Fe3PtNi2 [Pmma] by BEEF-vdW -> net spin moment 1.60 μ_B/atom
Co2S2Sc7 [Imm2] by LDA -> near-Fermi-level density of states (DOS, window half-width ≈ 0.4 eV) 0.868 states/eV per atom
ordered Ga0.8Al0.2P0.6Sb0.4(010) slab [Cm], 6.1 Å film by PBEsol -> EA 4.97 eV
OTi3Zn2, thin (001)-oriented layer, about 8 Å thick (on the ordered crystal's own axes), with Zr for the outermost Ti by r2SCAN -> near-Fermi-level density of states (DOS, window half-width ≈ 0.2 eV) 0.748 states/eV per atom
GeInLa2 [Amm2] by r2SCAN -> length of lattice vector a 4.321 angstrom, b lattice parameter 4.722 angstrom, lattice parameter c 11.77 angstrom, crystallographic density D_x 6.435 g/cm3, nearest-neighbor distance averaged over all atoms 3.040 angstrom, minimum nearest-neighbour distance 2.824 angstrom
AlIn2NP2(010) slab [Imm2], 9.8 Å film by r2SCAN -> valence band maximum below the vacuum level 4.66 eV
Al3MoSc2 [R-3m] by TPSS -> near-Fermi-level density of states (DOS, window half-width ≈ 0.4 eV) 0.732 states/eV per atom
BiCaKO5Sr [Imm2] by MACE-MPA-0 (machine-learned potential) -> mean atomic volume 17.0 Å³ per atom
Ag2GeTe3 [Imm2] by optB88-vdW -> near-Fermi-level density of states (DOS, window half-width ≈ 0.2 eV) 0.214 states/eV per atom
MgSc5SnZr [Amm2] by LDA -> mean atomic volume 21.6 Å³ per atom
orthorhombic YFeO3 [Pnma] by PET-OMat-S (machine-learned potential) -> mean atomic volume 11.6 Å³ per atom [expt.: volume = 11.19 Å³/atom (diffraction)]
GaNi3Pt4(100) slab [I4/mmm], 9.6 Å film by HSE12s (remark: doubtful: the cells may be in different spin or electronic states, so their differences needn't come from the stated change) -> net spin moment 0.60 μ_B/atom
tetragonal LaVO4 [I41/amd], Ga substituting for V, 1 in 6 by r2SCAN -> length of lattice vector a 7.460 angstrom, lattice parameter c 6.601 angstrom, average distance from the dopant site to its 4 nearest neighbors 1.829 angstrom, change in average atomic volume 0.700 %
AgAu6In3 [P21/m] by PBEsol -> heat of formation -0.13 eV atom⁻¹
Ni12Sb3Zn [P4/mmm], Ag_Ni (site 3 of 5), 4.17% Ag by r2SCAN -> near-Fermi-level density of states (DOS, window half-width ≈ 0.4 eV) 0.737 states/eV per atom
Ni4P2Yb [P42/mnm], V_Ni^{×}, 28-atom cell by LDA -> near-Fermi-level density of states (DOS, window half-width ≈ 0.4 eV) 0.693 states/eV per atom
Sb3Y5 [P63/mcm], Pb_Sb, 1 in 12 by HSE03 -> near-Fermi-level density of states (DOS, window half-width ≈ 0.4 eV) 0.669 states/eV per atom
Al2B3N5 [Imm2], Ge substituting for B (site 2 of 2), 1 in 15 by r2SCAN+rVV10 -> ΔE_sub 4.57 eV
chalcopyrite CuInS2 [I-42d], W substituting for In, 1 in 10 by HISS (remark: doubtful) -> calculated max. energy gap near E_F 0.944 eV [expt.: undoped CuInS2 (chalcopyrite, I-42d): band gap = 1.5 eV]
CoRhRu [P3m1], Ru_Co^{×}, 27-atom cell by PBEsol -> average outward movement of the atoms coordinating the defect site 0.013 angstrom, maximum host-atom displacement 0.014 angstrom
C2InSbV4 [P-6m2] by HSE06 -> near-Fermi-level density of states (DOS, window half-width ≈ 0.4 eV) 0.474 states/eV per atom
Fe4NbTi(10-10) slab [P-3m1], 12.1 Å film by SevenNet-0 (machine-learned potential) -> surface energy 2.02 J m-2
AuBa6Ni(11-20) slab [P-31c], 7.7 Å film by r2SCAN -> surface energy 0.44 J m-2
AsScY(100) slab [P4/nmm], 6.1 Å film by MS-PBEl -> near-Fermi-level density of states (DOS, window half-width ≈ 0.2 eV) 1.178 states/eV per atom